Computed values

When Cs2TiF6 (P-3m1) is calculated with PET-OMat-S (machine-learned potential), the volume is 20 Å3/atom. Experimentally, it has a volume of 18.59 Å³/atom (295 K, diffraction).
We ran PBEsol on TeMoO6 (P4/mbm) (at p = 20 GPa) and found that its volume is 11 Å3/atom.